DFT results

formula	space group	case	method	remark	calculated electronic band gap [eV]	experiment
Ta2 Te3	C2/m	two-dimensional crystal, 1 layer thick	HISS	-	0.0	-
Al1 Fe3 V2	-	slab cut parallel to the (101) plane, approximately 11 Å thick, {310} in cubic notation	PBEsol+DMFT	-	0.0	-
SbAsO3	P21/c	-	HSE06+D3	-	4.6	-
cubic V4GaSe8	-	-	HSE06 hybrid DFT	doubtful	0.5	band gap 0.17 eV (cubic lacunar spinel, single crystal, 300 K, infrared reflectivity)
Cd1 Hg4 S6 Zn1	Cm	-	HSE06 hybrid DFT	-	1.0	-
C1 N2 Zr8	C2/m	-	HSE06 hybrid DFT	-	0.0	-
Ag3 Ba2 S2 Se2	I4/mmm	-	HSE06 hybrid DFT	-	0.0	-
Rh1 Ru4 Ti5(110)	P4/mmm	film 8.6 angstroms in thickness	HSE12	-	0.0	-
Mn3Ga	P63/mmc	(10-10) surface, 13.2 Å film	HSE12s	not the ground state	0.0	bulk Mn3Ga (tetragonal DO22, I4/mmm): band gap 0 eV (a metal, no gap)
Si2 Ti1 Zr2(100)	P4/mbm	film 3.4 angstroms in thickness	HISS	-	0.0	-
Ti6CO2	Pnnm	(001) surface, 17.8 Å film	HISS	-	0.0	-
KAlTi2O6	C2/c	-	HSE06 hybrid DFT	-	5.1	-